DFT results

- PbSrFeBiO6 (space group #216): GGA-PBEsol (remark: not the ground state) largest spin moment on one atom 2.411 μB
- Pb2VO2F5 (space group P-1): r²SCAN largest spin moment on one atom 0.000 μB
- SrTi3O6 (space group #123): GGA-PBEsol (remark: doubtful) largest spin moment on one atom 1.060 μB
- SrMn2As2 (space group #164): GGA-PBEsol largest spin moment on one atom 3.658 μB; vs experiment: ordered moment 3.6 μB (trigonal CaAl2Si2-type, for Mn, neutron diffraction)